Calculated properties

Formula & Space group & Case & observed & Theory & Remark & Result \\
\hline
NaMnH$_3$ & #221 & (111) biaxial strain, ε = +1.5% & - & GGA-PBEsol & not the ground state & a-axis length 3.720 angstrom; mass density 2.613 g cm⁻³; mean NN distance 2.010 angstrom; d$_{min}$(H–first shell) 1.860 angstrom; longest H–X distance (X = first-shell neighbor) 1.860 angstrom; strain perpendicular to the (111) plane -0.824 % \\
Pt3CoGe2Si2 & Pm & - & - & GGA-PBE & - & volume per atom 15.2 Å³/atom \\
Fe (iron) & #225 & - & Fe (Im-3m): shear modulus = 82.19 GPa (single crystal, resonant ultrasound at room temperature), Young's modulus = 210 GPa (99% Fe) & GGA-PBEsol & doubtful & density of states N(E) averaged over approximately E$_F$ ± 0.2 eV 1.626 states/eV per atom; average electron speed at the Fermi level 3.751 10⁵ m/s; G$_H$ 192.0 GPa; modulus of elasticity (Hill average) 480.0 GPa; elastic modulus C$_{11}$ 473.4 GPa; elastic modulus C$_{12}$ 243.5 GPa \\
SrCa$_2$V$_2$O$_8$ & #166 & - & - & PBE+U & - & a-axis length 5.643 angstrom; c-axis lattice parameter 19.32 angstrom \\